DFT results

Calculations on scheelite HfGeO4 ((001) biaxial strain, ε = -1.5%) with rev-vdW-DF2 yield an average electron effective mass of 0.72 m₀.
Calculations on NbWSi4 (No. 38) with PBEsol yield an average DOS within approximately ±0.2 eV of the Fermi level of 0.576 states/eV per atom.
With PBEsol, we obtain for perovskite LuCrO3 (at 6 gigapascals) (remark: not the ground state) a mean atomic volume of 10.2 Å³ per atom.
Calculations on Fe9Co5Ni2 (No. 123) (under uniaxial strain of -3.6% in the [100] direction) with PET-OMat-S (machine-learned potential) yield a mean atomic volume of 11.4 Å³ per atom.
Calculations on Sc2InGaO6 (No. 164) ((0001) biaxial strain, ε = -1%) with PBEsol yield a minimum optical phonon frequency ω_min at the Γ point (imaginary modes negative) of 70.35 cm^-1 and an average high-frequency dielectric constant of 4.727.
With PBE, we obtain for TiWNi4 (No. 12) ((010) biaxial strain, ε = -1%) an average DOS within approximately ±0.2 eV of the Fermi level of 0.628 states/eV per atom, an E(ε) − E(0) of 2.325 meV/atom and a mean in-plane normal stress in the tension-positive convention of -2.761 GPa.
Calculations on GaB4P5 (No. 8) ((001) biaxial strain, ε = +1.2%) with LAK yield a hole eff. mass (directional harmonic avg.) of 0.320 m₀.
Calculations on Ge3Si3N8 (No. 174) (at 5 gigapascals) with GLLB-SC yield a calculated electronic band gap of 5.16 eV.
Calculations on cubic AlSb with PBE yield an isotropic Poisson ratio (VRH) of 0.255, a theoretical Vickers hardness (Hv, empirical model) of 4.371 GPa, an aggregate compressional wave velocity VP of 4.633 km s⁻¹, a polycrystalline shear wave velocity of 2.659 km s⁻¹ and a Debye temperature (elastic) of 282.5 K. In experiments on it, the Poisson's ratio is 0.268 (isotropic average of measured elastic constants), the Knoop hardness is 4 GPa, the longitudinal speed of sound is 4.85 km/s (298 K), the transverse speed of sound is 2.84 km/s and the Debye temperature is 292 K.
Calculations on Ge2SiC (P-4m2) (+1% biaxial strain in the (001) plane) with PBE yield an average DOS within approximately ±0.2 eV of the Fermi level of 0.064 states/eV per atom, an E(ε) − E(0) of 1.937 meV/atom and a mean in-plane normal stress in the tension-positive convention of 1.857 GPa.
Calculations on HfZrO4 (No. 65) ((001) biaxial strain, ε = +0.5%) with PBEsol yield a calculated electronic band gap of 3.48 eV.
Calculations on Pb2SSe (No. 156) with PBEsol yield a hole eff. mass (directional harmonic avg.) of 0.259 m₀, an elastic tensor component C11 of 55.27 GPa, an elastic tensor component C12 of 57.37 GPa, an elastic tensor component C13 of 10.19 GPa and an elastic tensor component C33 of 72.49 GPa.
With r2SCAN, we obtain for Sn3N4 (P31c) an E_form of 0.21 eV per atom.
Calculations on cubic CsPbCl3 (No. 221) with PET-OMat-S (machine-learned potential) yield an aggregate compressional wave velocity VP of 2.961 km s⁻¹, a polycrystalline shear wave velocity of 1.547 km s⁻¹ and a Debye temperature (elastic) of 153.6 K. As measured, CsPbCl3 (Pm-3m) has a longitudinal speed of sound of 2.594 km/s (cubic perovskite, single crystal, 323 K, isotropic Hill average from single-crystal elastic constants, ultrasonic pulse), a transverse speed of sound of 1.166 km/s (cubic perovskite, single crystal, 323 K, isotropic Hill average from single-crystal elastic constants, ultrasonic pulse) and a Debye temperature of 119 K (cubic perovskite, single crystal, 323 K, from elastic constants, isotropic Hill average from single-crystal elastic constants, ultrasonic pulse).
With PBEsol, we obtain for Sc2CH2 (No. 119) a crystal density of 2.063 g/cm3, an average nearest-neighbour interatomic distance of 2.019 Å, a length of lattice vector a of 3.834 Å, a c-axis lattice parameter of 11.38 Å and an average distance from the Sc site to its 5 nearest neighbors of 2.082 Å.
With PBE, we obtain for CdZn3S2Te2 (No. 115) ((001) biaxial strain, ε = -0.8%) a strain perpendicular to the (001) plane of 0.989 %.